{"formula": "BaAuAs", "sg": "P63/mmc", "xc": "DFT (PBE)", "formation energy [eV per atom]": -1.0}
{"formula": "SrIBr", "sg": "Pnma", "measured": "optical gap 5.7 eV (78 K)", "xc": "r2SCAN+rVV10", "calculated band gap [eV]": 4.0}
{"formula": "PtBrCl", "sg": "P21", "xc": "r2SCAN+D4", "calculated band gap [eV]": 1.0}
{"formula": "MnCrS2Cl", "sg": "Pnma", "xc": "DFT (r2SCAN)", "largest atomic moment [μB]": 4.32, "magnetisation [T]": 0.25, "lead of parallel spins over the best other order [meV per magnetic atom]": -26}